Computed values

At the GGA-PBE level, W9Ir9B2 (Pmm2) shows an atomic volume of 14.3 Å³ per atom.

According to r2SCAN meta-GGA, SrB2O3F2 (P2_1) has an atomic volume of 9.9 Å³ per atom.

At the r2SCAN meta-GGA level, GaRh3 (Pm-3m) shows an atomic volume of 13.8 Å³ per atom.

When RbF (Fm-3m) is measured, the volume is 22.43 Å³/atom (diffraction). At the r²SCAN+rVV10 level, RbF (R3m) shows an atomic volume of 21.8 Å³ per atom.

At the GGA-PBE level, NiTi2As (Pmn2_1) shows an atomic volume of 15.1 Å³ per atom.

According to r²SCAN+rVV10, Ba5In2Sb (I4/mcm) has an atomic volume of 42.0 Å³ per atom.

At the r²SCAN+rVV10 level, InSe (I-42d) shows an atomic volume of 29.6 Å³ per atom.

According to r2SCAN meta-GGA, Y4La2O9 (C2/m) has an atomic volume of 14.8 Å³ per atom.